rock-salt BaTe [Fm-3m] by DFT (PBEsol) -> volume 42.3 Å³/atom; vs experiment: volume = 42.62 Å³/atom (diffraction)
ScIrSi$_{3}$ [I4mm], uniaxially strained by +1.5% along [110] by DFT (PBEsol) -> DOS near E$_{F}$ (about ±0.2 eV) 0.324 states/eV per atom, elastic strain energy 1.010 meV/atom, uniaxial stress (+ tensile, − compressive) 1.409 GPa
famatinite-type Cu$_{3}$AsSe$_{4}$, at 3 GPa by DFT-LDA -> volume 19.7 Å³/atom
rock salt vanadium carbide by DFT (PBEsol) (remark: without LO-TO splitting) -> top zone-centre optical mode 571 1/cm
TiSi4C5 [R3m], -2% biaxial strain in the (0001) plane by GFN1-xTB (tight binding) -> direction-averaged hole mass m$_{h}$ (harmonic mean) 1.269 m_0, elastic strain energy 13.01 meV/atom, mean in-plane stress σ$_{∥}$ (positive = tensile) -9.476 GPa
InGa$_{2}$PAs$_{2}$ [P3m1], uniaxially strained by +1% along [11-20] by PET-OMat-S (machine-learned potential) (remark: without LO-TO splitting) -> top zone-centre optical mode 312 1/cm
PbSb [I-4m2] by DFT (PBE) -> calculated bandgap energy 0.00 eV; vs experiment: PbSb (phase not stated): band gap = 0 eV (a metal, no gap)
In7PAs6 [R3], +1.5% biaxial strain in the (11-20) plane by PET-OMat-S (machine-learned potential) -> volume 29.8 Å³/atom
VWCO [R3m] by PET-OMAD-S (machine-learned potential) -> volume 9.9 Å³/atom
Cd$_{2}$STe [P3m1], (0001) biaxial strain, ε = +0.75% by hybrid DFT (HSE06) -> calculated bandgap energy 0.71 eV
gold [Fm-3m] by DFT (r2SCAN) -> DOS near E$_{F}$ (about ±0.2 eV) 0.271 states/eV per atom, average Fermi velocity 14.19 10⁵ m/s
Ti$_{3}$Ru$_{2}$Al$_{3}$ [Pmm2] by revTPSS -> DOS near E$_{F}$ (about ±0.2 eV) 0.763 states/eV per atom, near-E$_{F}$ spin polarization -2.92 %, maximum site-projected spin moment 0.295 Bohr magnetons
Cu$_{2}$VN$_{2}$Br [P-6m2] by DFT (PBE) -> magnetic moment 0.13 μB per atom
YSc$_{2}$InN$_{4}$ [I4/mmm] by PET-MAD-S 1.6 (machine-learned potential) -> softest optical mode frequency at q = 0 (negative if unstable) 161.8 1/cm
Ga$_{8}$P$_{7}$Sb [Cm], uniaxially strained by +1.5% along [010] by HSE06@PBE -> calculated bandgap energy 0.97 eV
gallium(II) sulfide [P-6m2] by PBE0 -> calculated bandgap energy 2.95 eV; vs experiment: GaS (beta polytype, hexagonal, P63/mmc): band gap = 2.59 eV (77 K)